Calculated properties

calcium tin oxide Ca2SnO4 in I4/mmm | PBEsol+U | volume per atom 13.7 Å³/atom; vs measured: Ca2SnO4 (Pbam): volume 13.02 Å³/atom (diffraction)
potassium silver arsenide K2AgAs in Cmcm | r²SCAN | volume per atom 29.7 Å³/atom; vs measured: K2AgAs (C2221): volume 29.86 Å³/atom (diffraction)
L12 Co3Nb | PBEsol | volume per atom 11.5 Å³/atom
BI3 in P63/m, at 4 GPa | vdW-DF-C09 | volume per atom 29.5 Å³/atom; vs measured: BI3 (P63/m) at ambient pressure: volume 38.96 Å³/atom (diffraction)
RbSrBiBr6 in P312 | LDA | volume per atom 37.0 Å³/atom
La3MnN in P4/mmm | PBEsol | volume per atom 22.7 Å³/atom
HfK2Cl2I4 in C2/m | PBEsol | volume per atom 35.8 Å³/atom
WTiCN in Pmn21 | PET-OMAD-S (machine-learned potential) | volume per atom 9.9 Å³/atom
intermetallic BaSrAgBi in F-43m | HSE06 | volume per atom 35.2 Å³/atom
hafnium niobium tungsten carbide HfNbW2C4 in Pmm2 | r²SCAN+SOC | volume per atom 11.0 Å³/atom
ferroelectric orthorhombic HfO2, at 5 GPa | r²SCAN | volume per atom 10.8 Å³/atom; vs measured: HfO2 (P21/c) at ambient pressure: volume 11.53 Å³/atom (diffraction)
POFCl2 in P21/c, at 2 GPa | r²SCAN+D4 | volume per atom 18.6 Å³/atom
Na2PbHgCl6 in R3 | PBEsol | volume per atom 26.6 Å³/atom
BaSrSn in F-43m | r²SCAN | volume per atom 46.5 Å³/atom
intermetallic Mg2Co3Ga in R-3m | HSE06 (remark: doubtful) | volume per atom 15.1 Å³/atom
ordered Hf0.5Zr0.5RuSb in P-4m2 | HSE06 | volume per atom 20.6 Å³/atom
calcium aluminum gallium arsenide Ca3AlGaAs4 in C2 | PBEsol | volume per atom 23.6 Å³/atom
lithium silver aluminum selenide LiAgAl2Se4 in I-4 | PET-MAD-S 1.6 (machine-learned potential) | volume per atom 23.9 Å³/atom
magnesium lanthanum oxide MgLa2O4 in Cmce | PBEsol | volume per atom 13.5 Å³/atom
scandium indium yttrium nitride Sc2InY3N6 in P-3m1 | PBEsol | volume per atom 13.0 Å³/atom
Al3Ga2As4N in R3m | GFN1-xTB (tight binding) | volume per atom 20.5 Å³/atom
W3Te2S4 in P1 | rVV10 | volume per atom 21.5 Å³/atom
niobium telluride NbTe in P-6m2 | PBEsol | volume per atom 21.0 Å³/atom
ordered WS1.5Te0.5 in P3m1, -2% [11-20] uniaxial strain | r²SCAN+D3(BJ) | volume per atom 19.3 Å³/atom